DFT results

Within HSE06, PdTe2 [Pnnm] (remark: doubtful: it relaxed to a cell whose proportions differ from the given one's by over 8%) is found to have a theoretical band gap of 0.00 eV. In experiments on PdTe2 (P-3m1), the band gap is 0 eV (a metal, no gap).
Within PBEsol, the cesium lead zinc telluride Cs2PbZn2Te4 [C2/m, no. 12] is found to have an elastic Debye temperature of 151.7 K.